Task: estimate the TM result for tetragonal Zr2Ge (P4/nmm, tetragonal).
Answer: mean atomic volume 20 A^3/atom

Q: What does vdW-DF2 give for rhombohedral Sn4Ge5Si5 (R3m, rhombohedral)?
A: The mean atomic volume is 28 A^3/atom.

Task: estimate the DFT-PBEsol result for orthorhombic iridium(IV) fluoride (Fdd2, orthorhombic) (under biaxial strain of -0.5% in the (100) plane).
Answer: mean atomic volume 13 A^3/atom

When BiF3 (Fm-3m) is measured, the volume is 12.09 Å³/atom (295 K, diffraction).
Task: estimate the PET-OMAD-S (machine-learned potential) result for hexagonal bismuth(III) fluoride (P6_3/mmc, hexagonal).
Answer: mean atomic volume 13 A^3/atom

Task: estimate the DFT-r2SCAN result for rhombohedral LaYSbBi (R3m, rhombohedral) (under uniaxial strain of -1% in the [11-20] direction).
Answer: mean atomic volume 33 A^3/atom

Task: estimate the DFT-PBEsol result for orthorhombic Ba2IrCuAl4 (Amm2, orthorhombic) (under biaxial strain of -1.2% in the (100) plane).
Answer: mean atomic volume 23 A^3/atom

Task: estimate the DFT-r2SCAN result for Rb5CuBiSb (R3m).
Answer: mean atomic volume 41 A^3/atom

Task: estimate the MACE-MPA-0 (machine-learned potential) result for trigonal Co7PtNi2 (P3m1, trigonal).
Answer: mean atomic volume 12 A^3/atom

Task: estimate the DFT-HSE06 result for rhombohedral SrPdBr6 (R-3, rhombohedral) (under uniaxial strain of -1% in the [1-100] direction).
Answer: mean atomic volume 31 A^3/atom

Q: What does DFT (LDA) give for NbZn2Tl (P4/mmm)?
A: The mean atomic volume is 16 A^3/atom.

Task: estimate the DFT-r2SCAN result for rhombohedral MgVN2 (R-3m, rhombohedral) (spin polarization neglected).
Answer: mean atomic volume 9 A^3/atom

As measured, SrSnO3 (Pnma) has a volume of 13.07 Å³/atom (diffraction).
Task: estimate the DFT-r2SCAN result for SrSnO3 (Imma).
Answer: mean atomic volume 13 A^3/atom

Q: What does DFT-r2SCAN give for tetragonal SbVO4 (I4_1/a, tetragonal)?
A: The mean atomic volume is 12 A^3/atom.

Task: estimate the vdW-DF2 result for hexagonal germanium carbide (P6_3/mmc, hexagonal) (under uniaxial strain of -3.6% in the [0001] direction).
Answer: mean atomic volume 18 A^3/atom

Task: estimate the MACE-MPA-0 (machine-learned potential) result for tetragonal Pd6AuCu (P4/mmm, tetragonal) (under uniaxial strain of -2.4% in the [001] direction).
Answer: mean atomic volume 15 A^3/atom

Task: estimate the DFT-r2SCAN result for orthorhombic SrSnOSe2 (P2_12_12_1, orthorhombic).
Answer: mean atomic volume 27 A^3/atom

Q: What does DFT-PBEsol give for RbVBr6 (F-43m)?
A: The mean atomic volume is 33 A^3/atom.

Q: What does DFT (LDA) give for tetragonal CoPd2PtNi4 (P4/mmm, tetragonal)?
A: The mean atomic volume is 12 A^3/atom.

Q: What does DFT (LDA) give for GaBi (Pm-3m)?
A: The mean atomic volume is 24 A^3/atom.

Experimentally, unstrained Pt3Ag (Pm-3m) has a volume of 14.83 Å³/atom (diffraction).
Task: estimate the PET-OMAD-S (machine-learned potential) result for L1₂-ordered Pt3Ag (under uniaxial strain of +0.5% in the [110] direction).
Answer: mean atomic volume 15 A^3/atom

Task: estimate the r2SCAN+rVV10 result for trigonal Nb4Mo3Ni2 (P-3m1, trigonal).
Answer: mean atomic volume 16 A^3/atom

Task: estimate the DFT-r2SCAN result for triclinic ordered CsAl0.5Ga0.5C2O6 (P-1, triclinic).
Answer: mean atomic volume 13 A^3/atom

Q: What does DFT-r2SCAN give for orthorhombic ScAl2N3 (Amm2, orthorhombic)?
A: The mean atomic volume is 11 A^3/atom.

Experiment gives C4H4Cl2HgN2O (P21/c) at ambient pressure a volume of 13.60 Å³/atom (295 K, diffraction).
Task: estimate the HSE06+D3 result for monoclinic C4H4Cl2HgN2O (P2_1/c, monoclinic) (external pressure of 3 GPa).
Answer: mean atomic volume 12 A^3/atom

Q: What does HISS give for orthorhombic Ba3C (Cmme, orthorhombic)?
A: The mean atomic volume is 44 A^3/atom.

Task: estimate the PET-MAD-S 1.6 (machine-learned potential) result for hexagonal MgZrPd2 (P6_3/mmc, hexagonal).
Answer: mean atomic volume 18 A^3/atom

Q: What does DFT-PBEsol give for cubic Rb2LiHoF6 (Fm-3m, cubic)?
A: The mean atomic volume is 15 A^3/atom.

Q: What does DFT-r2SCAN give for trigonal BaOsGeO6 (P312, trigonal)?
A: The mean atomic volume is 14 A^3/atom.

As measured, unstrained VCo3 (P6/mmm) has a volume of 11.21 Å³/atom (diffraction).
Task: estimate the DFT-r2SCAN result for cubic VCo3 (Pm-3m, cubic) (under biaxial strain of +1% in the (111) plane).
Answer: mean atomic volume 11 A^3/atom

Measurements on PbSe (Fm-3m) find a volume of 28.71 Å³/atom (diffraction).
Task: estimate the DFT (LDA) result for PbSe (P63mc).
Answer: mean atomic volume 29 A^3/atom

Q: What does DFT-r2SCAN give for tetragonal Mo8Cr (I4/mmm, tetragonal) (under biaxial strain of +2% in the (001) plane)?
A: The mean atomic volume is 16 A^3/atom.

Task: estimate the DFT-PBEsol result for tetragonal Fe3Ir (P4/mmm, tetragonal) (under biaxial strain of +1.2% in the (001) plane).
Answer: mean atomic volume 12 A^3/atom